Calculated properties

Compound & Case & lab value & Functional & Remark & Result \\
\hline
B3 beryllium selenide & - & BeSe (F-43m): highest zone-centre phonon = 501 cm⁻¹ (film, Raman scattering) & PBEsol & without LO-TO splitting & ω_max(Γ) 510 cm^-1 \\
rock-salt columbium carbide & biaxially strained by +2% in the (001) plane & - & PBEsol & - & resistivity–mean free path product in the basal plane 7.287 10⁻¹⁶ Ω m²; ρλ figure of merit for c-axis transport 7.155 10⁻¹⁶ Ω m²; strain energy per atom 20.75 meV/atom; average in-plane normal stress (+ tensile, − compressive) 14.22 GPa \\